DFT results

compound & space group & system & functional & remark & calculated bandgap energy [eV] & lab value \\
\hline
trigonal NbS$_{6}$VZr & P3m1 & - & HSE06 & - & 0.00 & - \\
trigonal Se$_{2}$Te & P$\bar{3}$m1 & - & HSE06+D3(BJ) & doubtful: the gap is so narrow that the bands may be crossed or inverted & 0.09 & - \\
skippenite (Bi$_{2}$Se$_{2}$Te) & - & [0001] axis strained by +3.6%, remaining dimensions unchanged & r²SCAN+D3(BJ) & - & 1.18 & unstrained Bi2Se2Te (alloy, R-3m): band gap 0.25 eV (ARPES at 10-80 K) \\
Hg2Mg6S7Se & P3m1 & - & HSE06 & - & 2.16 & - \\